{"compound": "tetragonal Co4MnScSn2", "space_group": "No. 141", "method": "PBEsol", "largest local moment [Bohr magnetons]": 3.04, "saturation magnetisation μ_0M_s [T]": 0.65, "absolute DOS spin polarization at EF [%]": 88, "energy of the lowest non-ferromagnetic order relative to the ferromagnetic state [meV per magnetic atom]": 57}
{"compound": "triclinic MgO8Ru2", "space_group": "No. 1", "method": "r2SCAN+rVV10", "remark": "the magnetic order is undecided", "largest local moment [Bohr magnetons]": 0.69, "saturation magnetisation μ_0M_s [T]": 0.13, "energy of the lowest non-ferromagnetic order relative to the ferromagnetic state [meV per magnetic atom]": 4}
{"compound": "rhombohedral BrN3Y4", "space_group": "No. 166", "method": "r2SCAN+rVV10", "remark": "the magnetic order is undecided", "largest local moment [Bohr magnetons]": 0.08, "saturation magnetisation μ_0M_s [T]": 0.06, "absolute DOS spin polarization at EF [%]": 49}
{"compound": "triclinic Mg8Mn2Ni3O13", "space_group": "No. 2", "method": "r2SCAN+U", "largest local moment [Bohr magnetons]": 4.18, "saturation magnetisation μ_0M_s [T]": 0.00, "energy of the lowest non-ferromagnetic order relative to the ferromagnetic state [meV per magnetic atom]": -40}
{"compound": "rhombohedral CoSeTi", "space_group": "No. 160", "method": "r2SCAN", "remark": "the magnetic order is undecided", "largest local moment [Bohr magnetons]": 0.52, "saturation magnetisation μ_0M_s [T]": 0.00, "absolute DOS spin polarization at EF [%]": 0.00, "energy of the lowest non-ferromagnetic order relative to the ferromagnetic state [meV per magnetic atom]": -2}
{"compound": "ZnVN2", "space_group": "I-42d", "method": "r2SCAN", "largest local moment [Bohr magnetons]": 0.83, "saturation magnetisation μ_0M_s [T]": 0.25, "energy of the lowest non-ferromagnetic order relative to the ferromagnetic state [meV per magnetic atom]": 61}
{"compound": "tetragonal FeO4V", "space_group": "No. 109", "method": "r2SCAN+U", "largest local moment [Bohr magnetons]": 3.93, "saturation magnetisation μ_0M_s [T]": 0.00, "energy of the lowest non-ferromagnetic order relative to the ferromagnetic state [meV per magnetic atom]": -71.2, "observed": "FeO4V (P-1): ordered moment = 4.51 μB (for Fe, the largest of three sites, along the ellipse's major axis, at 2 K, by neutron diffraction)"}
{"compound": "triclinic Ba2Mn2O13PSi2Ti", "space_group": "No. 2", "method": "r2SCAN+U", "remark": "the magnetic order is undecided", "largest local moment [Bohr magnetons]": 4.06, "saturation magnetisation μ_0M_s [T]": 0.38, "energy of the lowest non-ferromagnetic order relative to the ferromagnetic state [meV per magnetic atom]": 0.0}
{"compound": "monoclinic Al3GeMn2", "space_group": "No. 5", "method": "r2SCAN", "largest local moment [Bohr magnetons]": 2.95, "saturation magnetisation μ_0M_s [T]": 0.00, "absolute DOS spin polarization at EF [%]": 0.00, "energy of the lowest non-ferromagnetic order relative to the ferromagnetic state [meV per magnetic atom]": -115}
{"compound": "orthorhombic Cu2F2O", "space_group": "No. 70", "method": "HSE06", "remark": "the magnetic order is undecided", "largest local moment [Bohr magnetons]": 0.76, "saturation magnetisation μ_0M_s [T]": 0.00}
{"compound": "CoRuB2", "space_group": "Pmn21", "method": "r2SCAN", "remark": "the magnetic order is undecided", "largest local moment [Bohr magnetons]": 0.62, "saturation magnetisation μ_0M_s [T]": 0.00, "absolute DOS spin polarization at EF [%]": 0.00, "energy of the lowest non-ferromagnetic order relative to the ferromagnetic state [meV per magnetic atom]": -4}
{"compound": "orthorhombic Ag2NiO6Te", "space_group": "No. 74", "method": "r2SCAN+U", "largest local moment [Bohr magnetons]": 1.06, "saturation magnetisation μ_0M_s [T]": 0.00, "absolute DOS spin polarization at EF [%]": 100, "energy of the lowest non-ferromagnetic order relative to the ferromagnetic state [meV per magnetic atom]": 26}
{"compound": "monoclinic As10Be9CuLuMn4", "space_group": "No. 8", "method": "r2SCAN", "largest local moment [Bohr magnetons]": 4.34, "saturation magnetisation μ_0M_s [T]": 0.00, "energy of the lowest non-ferromagnetic order relative to the ferromagnetic state [meV per magnetic atom]": -35}
{"compound": "monoclinic Li2Ni9O16Si3", "space_group": "No. 8", "method": "r2SCAN", "largest local moment [Bohr magnetons]": 1.67, "saturation magnetisation μ_0M_s [T]": 0.00, "energy of the lowest non-ferromagnetic order relative to the ferromagnetic state [meV per magnetic atom]": -80}
{"compound": "monoclinic Cu3Po4Ta", "space_group": "No. 7", "method": "r2SCAN", "largest local moment [Bohr magnetons]": 0.83, "saturation magnetisation μ_0M_s [T]": 0.00, "absolute DOS spin polarization at EF [%]": 0.00, "energy of the lowest non-ferromagnetic order relative to the ferromagnetic state [meV per magnetic atom]": -27}
{"compound": "Sc6Fe16Ga7As", "space_group": "Fm-3m", "method": "r2SCAN", "largest local moment [Bohr magnetons]": 2.89, "saturation magnetisation μ_0M_s [T]": 1.08, "absolute DOS spin polarization at EF [%]": 19, "energy of the lowest non-ferromagnetic order relative to the ferromagnetic state [meV per magnetic atom]": 8.3}